Q: What does PET-OMat-S (machine-learned potential) give for PbCdTe$_{2}$ (R-3m)?
A: The single-crystal elastic constant C44 is 16.49 GPa.

Task: estimate the DFT (r2SCAN) result for orthorhombic Cs2MnH3F3 (Fmm2, orthorhombic).
Answer: magnetic moment per atom 0.33 μB per atom

Task: estimate the DFT-PBE result for neutral As on the In site (site 2 of 2) in InGaAs$_{2}$ (R3m) (32-atom simulation cell) (remark: doubtful).
Answer: total spin moment per cell 0.121 Bohr magnetons and highest spin magnetic moment among all atomic sites 0.015 Bohr magnetons

Q: What does DFT-PBEsol give for a neutral missing O atom in barium peroxide (Immm) (24-atom supercell at -1.6% (100) epitaxial strain)?
A: The average outward displacement of the defect's nearest neighbors is -0.494 Å and the maximum atomic displacement in the host lattice is 0.494 Å.

Task: estimate the DFT-PBEsol result for Ge substituting for Ga in Be$_{4}$ReGa (F-43m) (on 1 of 8 sublattice sites).
Answer: cell parameter a 6.170 Å, average distance from the dopant site to its 16 nearest neighbors 2.589 Å and relative change in volume per atom -0.038 %

Q: What does hybrid DFT (HSE06) give for a neutral native O interstitial in monoclinic zirconium dioxide (P2$_{1}$/c) (24-atom simulation cell)?
A: The theoretical max. energy gap near E$_{F}$ is 5.244 eV and the theoretical HOMO-LUMO energy gap ΔE$_{HL}$ is 5.244 eV.
Experimentally, undoped ZrO2 (P21/c) has a band gap of 5.3 eV.

Task: estimate the PET-OMAD-S (machine-learned potential) result for Ga substituting for Si in Pt$_{4}$GeSi (C2/m) (on 1 of 4 sublattice sites).
Answer: ΔE$_{sub}$ 0.69 eV

Q: What does DFT-PBE give for the (010) face of Cd$_{3}$SeTe$_{2}$ (Imm2) (thickness t = 6.9 Å)?
A: The γ$_{surf}$ is 0.23 J/m2.

Task: estimate the DFT-PBE result for TiTaC2 (R-3m) (remark: doubtful: it includes the strain energy of another functional's geometry).
Answer: formation enthalpy -0.86 eV/atom

Task: estimate the hybrid DFT (HSE06) result for a two-dimensional crystal of tetradymite-type Sb$_{2}$SeTe$_{2}$ (1-layer-thick film).
Answer: VBM depth below vacuum 5.11 eV

Q: What does PW91 give for the (11-20) face of CoCu (P-6m2) (thickness t = 4.9 Å)?
A: The WF is 4.13 eV.

Task: estimate the DFT (LDA) result for neutral B on the As site in cristobalite-type boron arsenate (30-atom simulation cell, with respect to the elemental phases) (remark: doubtful: it includes the strain energy of another functional's geometry).
Answer: defect formation energy -0.06 eV

Task: estimate the RPBE result for HfZrSiGeO8 (I-4m2).
Answer: formation enthalpy -2.66 eV/atom

Q: What does DFT-PBE give for Ca substituting for Ba in BaPbSSe (R3m) (on 1 of 7 sublattice sites)?
A: The cell parameter a is 4.484 Å, the cell length c is 21.69 Å, the average distance from the dopant site to its 6 nearest neighbors is 2.998 Å and the relative change in volume per atom is -1.603 %.

Q: What does AM05 give for the (0001) face of α-quartz germania (thickness t = 7.6 Å)?
A: The γ$_{surf}$ is 0.81 J/m2.

Task: estimate the PET-OMat-S+D3(BJ) (machine-learned potential) result for AgInAsI (R3m).
Answer: formation enthalpy -0.23 eV/atom

Q: What does DFT-PBEsol give for the (11-20) face of silver cobalt oxide (R-3m) (thickness t = 5.7 Å)?
A: The mean nearest-neighbour (NN) spacing is 1.891 Å, the geometric slab thickness excluding atomic radii is 4.189 Å and the min. internuclear distance is 1.815 Å.

Q: What does r2SCAN+SOC give for TaNbBr$_{5}$Cl$_{3}$ (P1) (remark: doubtful: it includes the strain energy of another functional's geometry)?
A: The formation enthalpy is -1.32 eV/atom.

Task: estimate the DFT-PBEsol result for YNiAl (P31m).
Answer: density of states N(E) averaged over approximately E$_{F}$ ± 0.4 eV 0.711 states/eV per atom

Task: estimate the DFT (r2SCAN) result for Nb$_{2}$OSi (C2).
Answer: average volume per atom 13.8 A^3/atom

Q: What does DFT (LDA) give for CdSnSb2 (P3m1) (remark: doubtful: it includes the strain energy of another functional's geometry)?
A: The formation enthalpy is 0.07 eV/atom.

Task: estimate the DFT (LDA) result for a two-dimensional crystal of MgBrI (P3m1) (thickness of 2 layers).
Answer: VBM depth below vacuum 6.25 eV

Q: What does PBE+rVV10L give for a two-dimensional crystal of MgP$_{2}$TiS$_{6}$ (C2) (1-layer-thick film) (remark: not the ground state; doubtful: the smearing may have much effect on the result)?
A: The magnetic moment per atom is 0.19 μB per atom.

Task: estimate the DFT (LDA) result for In substituting for Pb (site 1 of 5) in Pb5S3SeTe (R3m) (1 in 20) (remark: doubtful: it includes the strain energy of another functional's geometry).
Answer: ΔE$_{sub}$ 0.44 eV